Computed values

MACE-MPA-0 (machine-learned potential) run on rhombohedral AlCr3CoZnSe8 (#160) (remark: not the ground state) finished: formation energy from the elements = -0.54 eV atom⁻¹
HSE06 hybrid DFT run on tetragonal In2Pd (#140) finished: formation energy from the elements = -0.53 eV atom⁻¹
rigid-ion Morse (force field) run on ZnSnO3 (Amm2) finished: volume per atom = 16.6 Å³/atom
optB88-vdW+U run on Ba2CoUO6 (Fm-3m) finished: net magnetization = 0.30 μB per atom
HSE06 hybrid DFT run on monoclinic HgSn2Cd2Te5 (#8) (remark: doubtful: it includes the strain energy of another functional's geometry) finished: formation energy from the elements = -0.28 eV atom⁻¹
HSE06 hybrid DFT run on Ag3TlZrS4 (P-43m) finished: formation energy from the elements = -0.72 eV atom⁻¹
PBEsol+U run on ZnAlSbSe (R3m) finished: volume per atom = 25.8 Å³/atom
SevenNet-l3i5 (machine-learned potential) run on tetragonal Ru4MoNb5 (#123) finished: lowest zone-center optical phonon frequency (negative if imaginary) = -46.04 1/cm
r2SCAN meta-GGA run on TaFe (Pm-3m), spins parallel finished: computed bandgap energy = 0.00 eV
r2SCAN meta-GGA run on TaNb7 (I4/mmm) finished: computed bandgap energy = 0.00 eV
PBEsol0 run on SiO2 (P6322) finished: volume per atom = 15.8 Å³/atom [measured: SiO2 (P3221): volume 12.56 Å³/atom (298 K, diffraction)]
TPSS run on wolframite-type NbGaO4 (remark: doubtful) finished: directionally averaged hole effective mass (harmonic mean) = 2.096 m0
DFT (PBEsol) run on monoclinic TaSrH7 (#11), at 6 GPa finished: computed direct band gap = 0.950 eV
r2SCAN meta-GGA run on trigonal IrMo2O6 (#164), at 7.5 GPa (remark: not the ground state) finished: net magnetization = 0.43 μB per atom
DFT-LDA run on HfVSn2S8 (P3m1), spins ferromagnetic (remark: doubtful: it includes the strain energy of another functional's geometry) finished: formation energy from the elements = -1.00 eV atom⁻¹
Stillinger-Weber (force field) run on HgZnSe2 (Pm) finished: relative energy taking the Cm atomic ordering with 58% unlike-species pairs as zero = 1.964 meV/atom
rev-vdW-DF2 run on β-TeO2 (Pbca), -0.8% uniaxial strain along [001] (remark: doubtful) finished: directionally averaged hole effective mass (harmonic mean) = 0.966 m0
DFT (PBEsol) run on hexagonal SnTi4SiC2 (#187), +1% uniaxial strain along [11-20] finished: volume per atom = 13.6 Å³/atom
DFT (PBEsol) run on monoclinic Mo4La2O15 (#14), +1% biaxial strain in the (001) plane (remark: without LO-TO splitting) finished: highest-frequency Γ mode without LO–TO splitting = 984 1/cm
r2SCAN+D3(BJ) run on C2Cl4N3P (Cmcm), +1% biaxial strain in the (001) plane finished: volume per atom = 19.7 Å³/atom
DFT (PBEsol) run on orthorhombic InAl2B2BiSb4 (#44), +2.25% shear strain between [001] and [100] finished: electronic density of states near the Fermi level (within about 0.2 eV) = 0.127 states/eV per atom, strain energy = 1.521 meV/atom, shear stress component = 0.853 GPa
HSE06 hybrid DFT run on chalcopyrite AlCuS2 finished: unit-cell parameter a = 5.335 Å, unit cell dimension c = 10.46 Å, D_calc = 3.448 g/cm^3, mean NN distance = 2.278 Å, minimum first-shell coordination distance d_min of Cu = 2.333 Å, longest Cu–neighbour distance in the first coordination sphere = 2.333 Å [measured: a = 5.32, c = 10.43 Å (chalcopyrite, 298 K), density 3.45 g/cm³]
DFT (PBEsol) run on rhombohedral CuCo9WTi (#160), +0.75% uniaxial strain along [1-100] finished: net magnetization = 0.75 μB per atom
r2SCAN+rVV10 run on cubic SnCoMnZr (#216) finished: volume per atom = 15.0 Å³/atom
MACE-MPA-0 (machine-learned potential) run on tetragonal CuGdMg2 (#139) finished: elastic-constant Debye temperature TD = 198.8 K
HSE06 hybrid DFT run on Ti3Mo2Al (P4/mmm), at 12 GPa finished: computed bandgap energy = 0.00 eV
PET-MAD-S 1.6 (machine-learned potential) run on orthorhombic Cd2AgMgTe4 (#40) finished: bulk modulus K = 39 GPa
evGW0@r2SCAN run on tetragonal ZnTl2F4 (#139) finished: computed bandgap energy = 6.25 eV
DFT (PBEsol) run on Ag2ZnSiSSe3 (Cm), on the lattice of Ag2CdSiSSe3 finished: bulk modulus K = 47 GPa
HSE03 run on hexagonal AlMn4C2As (#187), no spin finished: volume per atom = 10.4 Å³/atom
r2SCAN meta-GGA run on monoclinic ordered GeSe0.25Te0.75 (#6), -0.8% uniaxial strain along [100] finished: directionally averaged hole effective mass (harmonic mean) = 0.123 m0
HSE06 hybrid DFT run on monoclinic Cu2KRb3As2 (#6) finished: formation energy from the elements = -0.40 eV atom⁻¹